{"formula": "α-NiMoO4", "xc": "SOGGA", "maximum atom-resolved spin moment [μB]": 1.533, "experimental value": "ordered moment = 1.45 μB (for Ni, 1.5 K, neutron powder diffraction)"}
{"formula": "intermetallic PtNi7", "sg": "P-6m2, #187", "case": "+1.5% [11-20] uniaxial strain", "xc": "DFT-r2SCAN", "near-Fermi-level density of states (DOS, window half-width ≈ 0.2 eV) [states/eV per atom]": 1.520, "near-EF spin polarization [%]": -80.16, "maximum atom-resolved spin moment [μB]": 0.774}
{"formula": "intermetallic VRuCoGa", "sg": "P4mm, #99", "xc": "DFT-HSE06", "elastic stiffness coefficient c13 [GPa]": 127.3, "elastic stiffness coefficient c33 [GPa]": 268.8, "elastic stiffness coefficient c44 [GPa]": 99.63, "maximum atom-resolved spin moment [μB]": 1.695, "VRH Poisson's ratio": 0.277, "polycrystalline P-wave velocity [km s⁻¹]": 5.926}
{"formula": "intermetallic RhSn", "sg": "P213, #198", "xc": "MS2", "near-Fermi-level density of states (DOS, window half-width ≈ 0.2 eV) [states/eV per atom]": 0.265}
{"formula": "cubic PbTiO3", "sg": "Pm-3m, #221", "xc": "DFT-HSE06", "calculated smallest valence-to-conduction band gap at the same k-point [eV]": 2.557}
{"formula": "C12H10Cl2HgN2O4", "sg": "P-1, #2", "case": "at 2 GPa", "xc": "HSE12", "effective mass of electrons [m_e]": 2.80}
{"formula": "Co2Ni2GeSi", "sg": "P4mm, #99", "xc": "WC", "near-Fermi-level density of states (DOS, window half-width ≈ 0.2 eV) [states/eV per atom]": 1.166, "near-EF spin polarization [%]": -37.73, "maximum atom-resolved spin moment [μB]": 0.367}
{"formula": "YCrFeCoC", "sg": "Pmmm, #47", "case": "-1.5% (001) biaxial strain", "xc": "DFT-PBEsol", "magnetic moment [μB per atom]": 0.34}